Task: estimate the DFT-LDA result for orthorhombic selenious anhydride in P2<sub>1</sub>2<sub>1</sub>2<sub>1</sub>, #19.
Answer: average volume per atom 12.9 A^3/atom
As measured, SeO2 (P42/mbc) has a volume of 14.75 Å³/atom (286 K, diffraction).

Q: What does vdW-DF give for rhombohedral indium gallium aluminum antimonide (InGa<sub>2</sub>AlSb<sub>4</sub>) in R3m, #160?
A: The average volume per atom is 33.8 A^3/atom.

Task: estimate the r²SCAN-L result for CaMg6Y in P-6m2.
Answer: average volume per atom 25.1 A^3/atom

Task: estimate the r²SCAN+D4 result for PNO in I212121 (+1.6% uniaxial strain along [100]).
Answer: average volume per atom 12.3 A^3/atom

Task: estimate the PET-OMat-S (machine-learned potential) result for SrHOI in P63mc (at 1.5 GPa).
Answer: average volume per atom 22.2 A^3/atom

Q: What does hybrid DFT (HSE06) give for tetragonal Hf<sub>2</sub>CB in P4/nmm, #129?
A: The average volume per atom is 13.2 A^3/atom.

Task: estimate the MS-B86bl result for trigonal NbSi<sub>5</sub>C<sub>6</sub> in P3m1, #156.
Answer: average volume per atom 11.1 A^3/atom

Task: estimate the hybrid DFT (HSE06) result for cubic zinc tin oxide (Zn<sub>3</sub>SnO) in Pm-3m, #221.
Answer: average volume per atom 15.9 A^3/atom

Q: What does HSE06+D3(BJ) give for Cu2TeI2Br4 in P-1?
A: The average volume per atom is 29.0 A^3/atom.

Task: estimate the DFT (PBEsol) result for orthorhombic cesium aluminum selenide (CsAlSe<sub>2</sub>) in Ama2, #40.
Answer: average volume per atom 37.2 A^3/atom

Task: estimate the DFT-LDA result for orthorhombic Al<sub>2</sub>PSb in Pmc2<sub>1</sub>, #26 (under uniaxial strain of +2.4% in the [001] direction).
Answer: average volume per atom 24.4 A^3/atom

Q: What does HSE06+D3(BJ) give for monoclinic tungsten molybdenum sulfide (W<sub>2</sub>MoS<sub>6</sub>) in Cm, #8?
A: The average volume per atom is 16.7 A^3/atom.

Task: estimate the DFT (PBEsol) result for orthorhombic RhAl<sub>3</sub> intermetallic in Cmcm, #63.
Answer: average volume per atom 14.8 A^3/atom

Task: estimate the hybrid DFT (HSE06) result for cubic Fe<sub>7</sub>Pt intermetallic in Im-3m, #229.
Answer: average volume per atom 12.7 A^3/atom

Q: What does vdW-DF give for cubic potassium mercury selenide (K<sub>2</sub>HgSe) in Fm-3m, #225?
A: The average volume per atom is 32.5 A^3/atom.

Task: estimate the r²SCAN+rVV10 result for WReSSe3 in Pmn21.
Answer: average volume per atom 19.9 A^3/atom

Task: estimate the DFT (r2SCAN) result for cubic perovskite SrWO<sub>3</sub>.
Answer: average volume per atom 12.6 A^3/atom

Task: estimate the DFT (r2SCAN) result for tetragonal aluminum tin selenide (AlSnSe<sub>2</sub>) in I4/mcm, #140.
Answer: average volume per atom 26.5 A^3/atom

Q: What does SCAN give for trigonal Mg<sub>3</sub>In<sub>2</sub> intermetallic in P-3m1, #164?
A: The average volume per atom is 24.6 A^3/atom.

Q: What does PET-OMAD-S (machine-learned potential) give for ScZnIn2 in P4/mmm?
A: The average volume per atom is 19.8 A^3/atom.

Q: What does MS2 give for Pt in Cmcm?
A: The average volume per atom is 15.0 A^3/atom.
Experimentally, Pt (Fm-3m) has a volume of 15.08 Å³/atom (diffraction).

Task: estimate the DFT-LDA result for GeS2 in P42/nmc.
Answer: average volume per atom 20.7 A^3/atom
Measurements on GeS2 (I-42d) find a volume of 22.88 Å³/atom (diffraction).

Q: What does SCAN+rVV10 give for monoclinic Ca<sub>2</sub>HfZrSbP<sub>3</sub> in Pm, #6?
A: The average volume per atom is 22.4 A^3/atom.

Q: What does r²SCAN+D3(BJ) give for vacancy-ordered double perovskite rubidium hexachlorostannate(IV) (under uniaxial strain of +2% in the [001] direction)?
A: The average volume per atom is 28.4 A^3/atom.
Measurements on unstrained Rb2SnCl6 (Fm-3m) find a volume of 28.94 Å³/atom (diffraction).